In experiments on unstrained CdCr2S4 (Fd-3m), the saturation moment per atom is 0.8286 μB (single crystal, 4.5 K, SQUID magnetometry at 1 T). When spinel cadmium chromium sulfide (-0.5% biaxial strain in the (001) plane) is calculated with DFT (PBE), the net magnetization is 0.86 μB/atom. When L10-ordered MnGa is calculated with WC, the net magnetization is 1.24 μB/atom. We ran DFT (r2SCAN) on the tantalum chromium nitride TaCrN₂ in Pmm2, no. 25 and found that its net magnetization is 0.25 μB/atom. We ran DFT (PBEsol) on CeNiAs in P63/mmc and found that its net magnetization is 0.26 μB/atom. In experiments on unstrained Co0.5Mn0.5B (alloy, Pnma), the saturation moment per atom is 0.4245 μB (VSM). We ran DFT (PBE) on the manganese cobalt boride MnCoB₂ in Pmn2₁, no. 31 (-2.4% uniaxial strain along [001]) and found that its net magnetization is 0.48 μB/atom. We ran DFT (LDA) on Fe5Co4Pt in P4/mmm and found that its net magnetization is 2.04 μB/atom. When the nickel hafnium oxide NiHfO₃ in R3c, no. 161 is calculated with mBJ, the net magnetization is 0.00 μB/atom. We ran PBE+U on the lithium cobalt manganese oxide Li₂CoMnO₄ in P2/c, no. 13 and found that its net magnetization is 0.00 μB/atom.